First-principles data

## GaPt2Se3 [P-3m1, trigonal]
r2SCAN+rVV10 results
volume: 19.9 Å³/atom

## PdCaF6 [R-3m, rhombohedral]
r2SCAN results
volume: 12.2 Å³/atom
measured: PdCaF6 (R-3): volume 14.18 Å³/atom (diffraction)

## BiAgTlCl6 [C2, monoclinic]
r2SCAN+rVV10 results
volume: 30.0 Å³/atom

## ZrHf3O [Cm, monoclinic]
r2SCAN results
volume: 18.6 Å³/atom

## AgHf6As2 [P-62m, hexagonal]
r2SCAN results
volume: 19.7 Å³/atom

## AlZnAg2Ba [Imm2, orthorhombic]
r2SCAN results
volume: 23.5 Å³/atom

## Mn2Co3Ge [P-3m1]
r2SCAN results
volume: 11.5 Å³/atom

## Sn2AlInBa3 [Imm2, orthorhombic]
r2SCAN results
volume: 37.2 Å³/atom

## La6FeRh2 [P21/c]
r2SCAN results
volume: 29.5 Å³/atom

## BaPd4Pt [Cmmm]
r2SCAN results
volume: 19.3 Å³/atom

## Au2PdRhBa6 [R3, rhombohedral]
r2SCAN results
volume: 41.0 Å³/atom

## Tc2PuGe2C [P4/mmm, tetragonal]
r2SCAN results
volume: 15.6 Å³/atom

## Rh2CoTa [P4/mmm, tetragonal]
r2SCAN results
volume: 13.9 Å³/atom

## VAs [Cmcm]
r2SCAN results
volume: 14.8 Å³/atom

## Zn6CuPd2 [P6/mmm, hexagonal]
r2SCAN results
volume: 13.7 Å³/atom

## C16H16Cl2O2Sn [Cc, monoclinic]
r2SCAN+rVV10 results
volume: 11.0 Å³/atom